Simulation summary

compound	space group	system	method	remark	result	measured
FeB	#63	-	r2SCAN meta-GGA	-	magnetization M 1.0 μB per atom	FeB (Pnma): saturation moment per atom 0.549 μB (powder, magnetometry)
Zr2Ti2N3	#12	(31-1) slab	the study of adsorption in BEEF-vdW (on RPBE's structures)	-	σ_BEEF-vdW(ΔE_ads(H)) 0.15 eV	-
YNiGa	#62	-	r2SCAN meta-GGA	-	heat of formation -0.7 eV atom⁻¹	-
MoSi35C36	P3m1	-	r2SCAN meta-GGA	-	cell volume per atom 10 Å³/atom	-
Pt3Ru(SO4)4	P-1	-	r2SCAN meta-GGA	-	mass per unit volume 5.10 g/cm^3; E_compound − E_competing phases 86 meV atom⁻¹; cohesive energy per atom 4.28 eV atom⁻¹	-
AgSn2Se3	#12	(11-1) slab	r²SCAN+rVV10	-	surface energy per unit area 0.5 J m-2	-
Ag2BeSiTe4	#82	-	r2SCAN meta-GGA	-	mass per unit volume 5.64 g/cm^3; E_compound − E_competing phases -1 meV atom⁻¹; cohesive energy per atom 3.11 eV atom⁻¹	-
Na2W3O9	#164	-	r2SCAN meta-GGA	-	magnetization M 0.0 μB per atom	-
ZrNi4Sn	#216	(100) slab	r2SCAN meta-GGA	-	E_vac − E_F 3.8 eV	-
Pr3BiO4Br4	#99	-	r2SCAN meta-GGA	-	cell volume per atom 22 Å³/atom	-
Ge5TeSe4	#12	-	r²SCAN+rVV10	-	cell volume per atom 23 Å³/atom	-
Hg27AsS26	#216	-	HSEsol	-	magnetization M 0.0 μB per atom	-
SrCoAl4	#51	-	r2SCAN meta-GGA	-	bulk elastic modulus 63 GPa	-
La4Pd3Sn	Pmm2	species: O2	r2SCAN meta-GGA	-	−ΔE_rxn for O2 uptake 11.53 eV per molecule; gravimetric O2 uptake in the first step 0.6 %	-
Zr6Ni2N	C2/m	(101) surface, no spin	DFT (PBEsol)	-	surface energy per unit area 2.1 J m-2	-
LiFeGeO4	Imma	-	HSE06 hybrid DFT	-	calculated smallest direct gap 3.50 eV; mass per unit volume 4.67 g/cm^3; E_compound − E_competing phases 22 meV atom⁻¹	-
La5Sb3	#193	-	r²SCAN+rVV10	another defect is cheaper	formation energy of the most stable exchange antisite pair 3.51 eV	-
K3InP2	#72	-	HSE06 hybrid DFT	-	calculated smallest direct gap 1.53 eV; calculated fundamental gap including spin–orbit effects 1.51 eV; mass per unit volume 2.57 g/cm^3; E_compound − E_competing phases -28 meV atom⁻¹	density 2.58 g/cm³ (orthorhombic, X-ray density)
V4GaAlN2	P-6m2	(10-10) surface	r2SCAN meta-GGA	-	surface energy per unit area 1.7 J m-2	-
Ti4CN	#74	-	DFT (PBEsol)	-	calculated E_gap 0.0 eV	-
Ag2ZnGeS4	#121	-	r²SCAN+rVV10	-	A({001})/A_total from the Wulff construction 7.6 %	-
Ba2La2Se5	#63	-	r²SCAN+rVV10	-	mass per unit volume 5.21 g/cm^3; E_compound − E_competing phases 53 meV atom⁻¹; cohesive energy per atom 5.27 eV atom⁻¹	-
LiTh2Si2	P4/mbm	-	r2SCAN meta-GGA	-	mass per unit volume 7.47 g/cm^3; cohesive energy per atom 5.19 eV atom⁻¹; total density of states (TDOS) at E_F 0.209 per eV per atom	-
Er3Mg4	#139	-	r2SCAN meta-GGA	-	mass per unit volume 5.46 g/cm^3; E_compound − E_competing phases 17 meV atom⁻¹; total density of states (TDOS) at E_F 0.80 per eV per atom	-
Ag24(AsO4)(PO4)7	#197	-	r²SCANh	-	calculated fundamental gap including spin–orbit effects 1.38 eV; mass per unit volume 6.43 g/cm^3; E_compound − E_competing phases 5 meV atom⁻¹	-
CuPd5Te8	#216	-	r2SCAN meta-GGA	-	mass per unit volume 7.60 g/cm^3; E_compound − E_competing phases 29 meV atom⁻¹; cohesive energy per atom 3.33 eV atom⁻¹; total density of states (TDOS) at E_F 0.61 per eV per atom	-
TlBi4Cu3W8O32	#2	-	HSE06 hybrid DFT	-	magnetization M 0.0 μB per atom	-
PdAu7	#225	-	r2SCAN meta-GGA	-	magnetization M 0.0 μB per atom	-
LiVF6	C2/m	-	r2SCAN meta-GGA	-	magnetization M 0.0 μB per atom	-
Zn2GeTe4	#82	(112) slab	r²SCAN+rVV10	may be polar	surface energy per unit area 0.6 J m-2	-
Ba2TaN3	#15	-	r2SCAN meta-GGA	-	calculated E_gap 2.4 eV	-
BaBiO3	#146	-	HSE06 hybrid DFT	-	calculated E_gap 2.8 eV	-